Simulation summary

SrCdS₂ [#186]
functional: r2SCAN meta-GGA
calculated minimum vertical gap between the valence and conduction bands: 1.84 eV

Cd₄TeSe₃ [#8]
functional: HSE06 hybrid DFT
calculated minimum vertical gap between the valence and conduction bands: 1.26 eV
calculated band gap including spin-orbit coupling: 1.09 eV

K₂OsNbO₆ [#225]
functional: HSE06 hybrid DFT
calculated minimum vertical gap between the valence and conduction bands: 0.93 eV
ρ_calc: 6.25 g/cm3
signed distance to the hull of all other phases (positive above): 5 meV atom⁻¹

Sc₂GaN₃ [#194]
functional: r2SCAN meta-GGA
calculated minimum vertical gap between the valence and conduction bands: 1.90 eV

HBO2 [P212121]
functional: HSE06 hybrid DFT
calculated minimum vertical gap between the valence and conduction bands: 8.96 eV

LaCuO₃ [#62]
functional: r2SCAN+U
calculated minimum vertical gap between the valence and conduction bands: 1.11 eV

Si₃N₄ [#121]
functional: HSE06 hybrid DFT
calculated minimum vertical gap between the valence and conduction bands: 4.78 eV
experiment: Si3N4 (cubic spinel, Fd-3m): band gap 4.8 eV (powder, soft X-ray absorption and emission spectroscopy)

CdIn4I6 [P4/mnc]
functional: HSEsol
calculated minimum vertical gap between the valence and conduction bands: 1.87 eV
ρ_calc: 5.75 g/cm3
signed distance to the hull of all other phases (positive above): 3 meV atom⁻¹